Calculated properties

Experiment gives PdTe2 (P-3m1) a = 4.037, c = 5.126 Å (Cd(OH)2 type, 293 K, X-ray powder diffraction) and a density of 8.33 g/cm³ (Cd(OH)2 (C6) type, single crystal, pycnometry). With DFT-PBE, we obtain for 1T-palladium ditelluride a lattice parameter a of 4.089 Å, a length of lattice vector c of 5.204 Å, a D_calc of 7.970 g cm⁻³, an average nearest-neighbor distance of 2.729 Å and a minimum interatomic distance of 2.729 Å.

Calculations on VNbCN (P3m1) with DFT-PBE yield a lattice parameter a of 2.949 Å and a length of lattice vector c of 5.272 Å.

Calculations on NaSn3 (Pm-3m) with DFT-r2SCAN yield a lattice parameter a of 4.712 Å, a D_calc of 6.018 g cm⁻³, an average nearest-neighbor distance of 3.332 Å and an average bond length from Sn to its 12 closest atoms of 3.332 Å.

Experiment gives ZrO2 (P42/nmc) a = 5.11 Å (tetragonal, face-centred fluorite-type cell). With DFT-PBEsol, we obtain for t-zirconia a lattice parameter a of 3.576 Å and a length of lattice vector c of 5.165 Å.

With DFT-PBEsol, we obtain for tin at the aluminum position in aluminum nitride (AlN) (1 of 18 replaced) a lattice parameter a of 3.137 Å, a length of lattice vector c of 5.061 Å, an average distance from the impurity site to the 4 nearest atoms of 2.153 Å and a per-atom volume change ΔV/V0 of 3.088 %.

Calculations on Mg2GeSiN4 (Pc) with DFT-r2SCAN yield a lattice parameter a of 5.077 Å, a unit-cell edge length b of 6.531 Å and a length of lattice vector c of 5.376 Å.

With DFT-r2SCAN, we obtain for Si6Ge5Sn (P3m1) a lattice parameter a of 3.973 Å and a length of lattice vector c of 19.51 Å.

With DFT-PBEsol, we obtain for phosphorus at the carbon position (site 2 of 3) in WTi4C5 (R-3m) (6.67% P doping) a lattice parameter a of 3.071 Å, a length of lattice vector c of 37.72 Å, an average distance from the impurity site to the 6 nearest atoms of 2.316 Å and a per-atom volume change ΔV/V0 of 3.049 %.

Calculations on arsenic at the silicon position (next to 5 Ge and 5 W) in WGeSi (Cm) (1 of 12 replaced) with DFT-r2SCAN yield a lattice parameter a of 8.649 Å, a unit-cell edge length b of 3.274 Å, a length of lattice vector c of 12.69 Å, an average distance from the impurity site to the 10 nearest atoms of 2.703 Å and a per-atom volume change ΔV/V0 of 0.679 %.

With DFT-PBEsol, we obtain for aluminum at the carbon position (site 2 of 2) in SnC3O8 (C2) (1 of 6 replaced) a lattice parameter a of 6.258 Å, a unit-cell edge length b of 6.310 Å, a length of lattice vector c of 6.464 Å, an average distance from the impurity site to the 4 nearest atoms of 1.740 Å and a per-atom volume change ΔV/V0 of 12.70 %.

Calculations on sulfur at the nitrogen position (site 4 of 4) in Si2GeN4 (P21/m) (1 of 16 replaced) with DFT (LDA) yield a lattice parameter a of 7.770 Å, a unit-cell edge length b of 2.946 Å, a length of lattice vector c of 7.840 Å, an average distance from the impurity site to the 3 nearest atoms of 2.316 Å and a per-atom volume change ΔV/V0 of 2.995 %.

With DFT-PBEsol, we obtain for Si5CGe4 (R3m) a lattice parameter a of 3.765 Å, a length of lattice vector c of 46.38 Å, a D_calc of 3.876 g cm⁻³, an average nearest-neighbor distance of 2.243 Å and a minimum interatomic distance of 1.897 Å.

With DFT-PBEsol, we obtain for boron at the carbon position in 3C-silicon carbide (1 of 16 replaced) a lattice parameter a of 4.379 Å, an average distance from the impurity site to the 4 nearest atoms of 1.941 Å and a per-atom volume change ΔV/V0 of 1.392 %.

Calculations on Mg2In3AlO8 (R-3m) with DFT-PBEsol yield a lattice parameter a of 6.221 Å, a length of lattice vector c of 15.04 Å, a D_calc of 5.415 g cm⁻³, an average nearest-neighbor distance of 2.010 Å and an average bond length from Mg to its 4 closest atoms of 2.025 Å.

With DFT-PBE, we obtain for Ta substituting for Ti in HfTiSi2 (Pmc21) (12.5% Ta) a lattice parameter a of 3.720 Å, a unit-cell edge length b of 5.145 Å, a length of lattice vector c of 6.743 Å, an average distance from the impurity site to the 7 nearest atoms of 2.714 Å and a per-atom volume change ΔV/V0 of -0.018 %.

With DFT-PBE, we obtain for cadmium at the gallium position in InGaPSb (R3m) (1 of 7 replaced) a lattice parameter a of 4.265 Å, a length of lattice vector c of 21.67 Å, an average distance from the impurity site to the 4 nearest atoms of 2.719 Å and a per-atom volume change ΔV/V0 of 0.121 %.

Calculations on Ta2NbC3 (P-3m1) with DFT-PBEsol yield a lattice parameter a of 3.141 Å, a length of lattice vector c of 7.700 Å, a D_calc of 12.39 g cm⁻³, an average nearest-neighbor distance of 2.216 Å and a minimum interatomic distance of 2.210 Å.

With DFT-PBEsol, we obtain for tin at the indium position in InAl3N3As (P3m1) (+3% biaxial strain in the (0001) plane (indexed on the ordered cell), 1 in 4) a lattice parameter a of 3.481 Å, a length of lattice vector c of 11.29 Å, an average distance from the impurity site to the 4 nearest atoms of 2.143 Å and a per-atom volume change ΔV/V0 of 0.444 %.

As measured, InI (Cmcm) has a = 4.75, b = 12.76, c = 4.91 Å (diffraction, on the paper's own axes) and a density of 5.32 g/cm³. With rev-vdW-DF2, we obtain for InI (Cmcm) a lattice parameter a of 4.786 Å, a unit-cell edge length b of 12.79 Å, a length of lattice vector c of 4.840 Å, a D_calc of 5.420 g cm⁻³, an average nearest-neighbor distance of 3.253 Å and a mean layer spacing of 6.395 Å.

Calculations on ordered GaTe0.5Se0.5 (R3m) with PBE+D3(BJ) yield a lattice parameter a of 3.939 Å and a length of lattice vector c of 24.30 Å.

Calculations on ordered Ge2.5Si0.5N4 (F-43m) with DFT-PBE yield a lattice parameter a of 8.226 Å.

Calculations on ordered Mg0.75Zn0.25O (Cmmm) with DFT-r2SCAN yield a lattice parameter a of 5.965 Å, a unit-cell edge length b of 8.441 Å and a length of lattice vector c of 2.987 Å.

Calculations on rhombohedral LaFeO3 (R-3c) with DFT-PBE yield a lattice parameter a of 5.622 Å and a length of lattice vector c of 13.47 Å.

With DFT-PBEsol, we obtain for Co3Ga (P63/mmc) a lattice parameter a of 5.007 Å and a length of lattice vector c of 4.045 Å.

Measurements on VB2 (P6/mmm) find a = 2.998, c = 3.055 Å (C32 (AlB2 type)). Calculations on hexagonal vanadium diboride with DFT-r2SCAN yield a lattice parameter a of 2.987 Å and a length of lattice vector c of 3.018 Å.

Calculations on cadmium at the antimony position (5-fold site) in a sheet of antimony trisulfide (Sb2S3) (25% Cd doping) with DFT-PBE yield a lattice parameter a of 3.774 Å, a unit-cell edge length b of 10.48 Å, a separation of the outermost nuclei along the surface normal of 5.212 Å, an average distance from the impurity site to the 5 nearest atoms of 2.678 Å and a relative change in area per atom of -7.120 %.

Calculations on NiCo2SiGe (P-6m2) with DFT-PBE yield a lattice parameter a of 3.790 Å, a length of lattice vector c of 4.981 Å, a D_calc of 7.431 g cm⁻³, an average nearest-neighbor distance of 2.358 Å and a minimum interatomic distance of 2.188 Å.

With DFT-PBEsol, we obtain for ordered Zr0.25Ti0.75Si (Pmmm) a lattice parameter a of 3.680 Å, a unit-cell edge length b of 4.251 Å, a length of lattice vector c of 7.655 Å, a D_calc of 4.813 g cm⁻³, an average nearest-neighbor distance of 2.632 Å and an average bond length from Zr to its 12 closest atoms of 2.806 Å.

With DFT-r2SCAN, we obtain for In substituting for Al (next to 8 Al, 1 Nb and 3 Ti) in TiNbAl6 (C2/m) (1 in 18) a lattice parameter a of 9.461 Å, a unit-cell edge length b of 3.842 Å, a length of lattice vector c of 7.701 Å, an average distance from the impurity site to the 12 nearest atoms of 2.877 Å and a per-atom volume change ΔV/V0 of 1.705 %.

With DFT-r2SCAN, we obtain for Sb substituting for Sn in SnGe4C (P3m1) (1 in 4) a lattice parameter a of 3.920 Å, a length of lattice vector c of 9.625 Å, an average distance from the impurity site to the 4 nearest atoms of 2.596 Å and a per-atom volume change ΔV/V0 of 1.139 %.

Calculations on palladium at the hafnium position in anatase hafnium oxide ((001)-oriented, in-plane biaxial strain of -0.5%, 1 of 10 sites doped) with DFT-PBEsol yield a lattice parameter a of 3.953 Å, a length of lattice vector c of 10.38 Å, an average distance from the impurity site to the 6 nearest atoms of 2.005 Å and a per-atom volume change ΔV/V0 of -1.425 %.

Experiment gives LaRuSi (P4/nmm) a = 4.211, c = 7.078 Å (diffraction). With DFT-PBE, we obtain for LaRuSi (P4/nmm) a lattice parameter a of 4.254 Å and a length of lattice vector c of 7.168 Å.